formula, space group, functional, formation enthalpy [eV atom⁻¹], measured
boron phosphide (BP), "P6_3/mmc, #194", PBE+D3, 0.71, "BP (F-43m): formation enthalpy = -115.5 kJ/mol (298 K, fluorine combustion calorimetry)"
BeZnS2, P3m1, PET-OMAD-S (machine-learned potential), -0.92, -